{"compound": "K2AgBiSb2", "space_group": "No. 115", "system": "hafnium substitutional on bismuth (HfBi), 1 in 4", "method": "DFT-PBE", "energy of substitution [eV]": -1.54}
{"compound": "ordered Ge2Sn0.5Si0.5N4", "space_group": "No. 1", "method": "DFT-PBE", "E_form [eV/atom]": -0.02}
{"compound": "ordered W0.5Mo0.5S2", "space_group": "No. 8", "experiment": "W0.5Mo0.5S2 (alloy, P63/mmc): band gap = 1.4 eV (photoluminescence at ambient conditions)", "method": "PBE0@PBE", "calculated Eg [eV]": 1.96}
{"compound": "C40 molybdenum disilicide (0001) surface", "system": "11.0 Å film", "experiment": "MoSi2 (I4/mmm): work function = 4.5 eV (approximate mid-value of reported values)", "method": "DFT-PBEsol", "work function φ [eV]": 4.31}
{"compound": "CuPt-ordered Ga0.5Al0.5As (11-20) surface", "system": "8.1 Å film", "method": "DFT-PBE", "average nearest-neighbor distance [Å]": 2.468, "distance between the top and bottom atomic planes of the slab [Å]": 6.624, "smallest interatomic separation [Å]": 2.450}
{"compound": "YInN2 (110) surface", "space_group": "No. 123", "system": "9.5 Å film", "method": "RPBE", "work function φ [eV]": 3.46}
{"compound": "gold diantimonide (001) surface", "space_group": "No. 205", "system": "13.6 Å film", "method": "DFT-PBEsol", "work function φ [eV]": 4.33}
{"compound": "glaserite-type K1.5Na0.5SeO4", "space_group": "No. 164", "system": "vanadium substitutional on selenium, 1 in 6", "method": "DFT-PBEsol", "energy of substitution [eV]": -3.54}
{"compound": "ZrTiN (010) surface", "space_group": "No. 65", "system": "11.5 Å film", "method": "DFT (LDA)", "calculated Eg [eV]": 0.00}
{"compound": "zinc metaphosphate", "space_group": "No. 15", "method": "vdW-DF-cx", "calculated lowest direct band-gap energy E_dir [eV]": 4.712}
{"compound": "Hf4N3 (100) surface", "space_group": "No. 139", "system": "4.5 Å film", "method": "DFT-PBE", "work function φ [eV]": 2.71}
{"compound": "FeNiTe2", "space_group": "P-3m1", "method": "MACE-MPA-0 (machine-learned potential)", "average volume per atom [A^3/atom]": 18.7}
{"compound": "RuHf2NbO8", "space_group": "No. 35", "system": "indium substitutional on hafnium (InHf) (site 2 of 2), 1 in 4", "method": "DFT-PBE", "remark": "doubtful: the average over energy may be far from the value at the Fermi level itself, and can even change the other way", "density of states within about 0.4 eV of the Fermi energy [states/eV per atom]": 0.305, "spin polarization near the Fermi level [%]": -82.24}
{"compound": "Na2CdPb", "space_group": "No. 216", "system": "neutral lead vacancy (VPb), 32-atom cell", "method": "DFT-PBEsol", "average outward displacement of the defect's nearest neighbors [Å]": -0.230, "largest atomic shift in the host crystal [Å]": 0.533}
{"compound": "Zr2TiSi3O12", "space_group": "No. 3", "method": "PBE+U", "average volume per atom [A^3/atom]": 16.5}
{"compound": "ordered Sn0.5Ge0.5Se0.5Te0.5", "space_group": "No. 160", "method": "PET-OMAD-S (machine-learned potential)", "E_form [eV/atom]": -0.26}